Crystal  Space group  System  Theory  Remark  Calculated bandgap energy [eV]  experimental value
tetragonal K2RbCl3  I4/mmm  -  HSE06@PBE  -  6.44  -
SrCaH4  Pmc21  -  DFT (PBEsol)  -  2.84  -
MgZnO2  R3m  (11-20) surface, 4.9 Å film  PBE0@PBE  -  4.54  MgZnO2 (alloy, P63mc): band gap = 4.5 eV (film)
trigonal SiH  P-3m1  2D slab, 1 layer thick  r2SCAN+D3(BJ)  -  2.46  -
rhombohedral ordered Ta0.5Nb0.5C (11-20) surface  R-3m  6.3 Å thick layer  DFT-LDA  -  0.00  -
wurtzite aluminum nitride (10-10) surface  -  5.4 Å thick layer  HSE06 hybrid DFT  -  3.70  bulk AlN (P63mc): band gap = 5.9 eV
BaPbSr2Sn4O12  P4/mmm  -  HSE06@PBE  -  3.03  -
monoclinic ordered Zr0.5Ti0.5O2  P2/c  -  HSE06 hybrid DFT  -  4.41  Zr0.5Ti0.5O2 (alloy, Pbcn): band gap = 3.65 eV (diffuse reflectance at room temperature)
chalcopyrite ZnSnAs2  I-42d  (110) surface, 4.1 Å film  SCAN  -  1.01  bulk ZnSnAs2 (I-42d): band gap = 0.7 eV
tetragonal scheelite BVO (001) surface  -  11.6 Å thick layer  DFT-LDA  -  2.08  -
rhombohedral Ag2In (11-20) surface  R3m  9.1 Å thick layer  r2SCAN meta-GGA  -  0.00  -
orthorhombic AuCuAl4 (110) surface  Cmme  11.0 Å thick layer  r2SCAN meta-GGA  -  0.00  -
ScIn2N3  Cc  -  DFT (PBEsol)  -  1.19  -
diamond cubic Si  Fd-3m  (110) surface, 9.6 Å film, hydrogen-capped  revTPSS  -  1.03  bulk Si (diamond structure, Fd-3m): band gap = 1.1 eV (0 K)
rhombohedral bismuth triiodide  -  2D slab, 3L  HSE06@PBE  -  3.06  BiI3 (6-layer polytype, R-3): band gap = 2.8 eV (film, 1 layer, scanning tunnelling spectroscopy)
ZB indium phosphide (110) surface  -  16.6 Å thick layer  r2SCAN+rVV10  -  1.40  bulk InP (F-43m): band gap = 1.41 eV
hexagonal VSe (vanadium monoselenide)  P63/mmc  (10-10) face, 6.3 Å thick layer  DFT (PBEsol)  -  0.00  -
K2TlBi3S6  C2/m  -  PBE0  -  2.41  -
BeGePAs  R3m  (11-20) surface, 9.4 Å film  DFT-LDA  -  0.00  -
Y2Ni2BiSb  R3m  (11-20) surface, 4.5 Å film  BLYP  -  0.49  -
B1 cesium iodide (001) surface  -  15.6 Å thick layer  DFT (PBE)  -  4.08  bulk CsI (Pm-3m): band gap = 6.4 eV (host lattice of activated phosphor)
hexagonal BN (boron nitride)  P-6m2  -  HSE03  doubtful: the step to a band edge, which was taken from another method's bands, may not hold here  5.44  optical gap = 6.04 eV (deep-UV cryogenic micro-photoluminescence of the exciton)
Hf2ZrPtS8  -  2D slab  HSE06 hybrid DFT  -  1.70  -
rhombohedral NaLiHfWO6  R3  -  HSEsol  -  3.94  -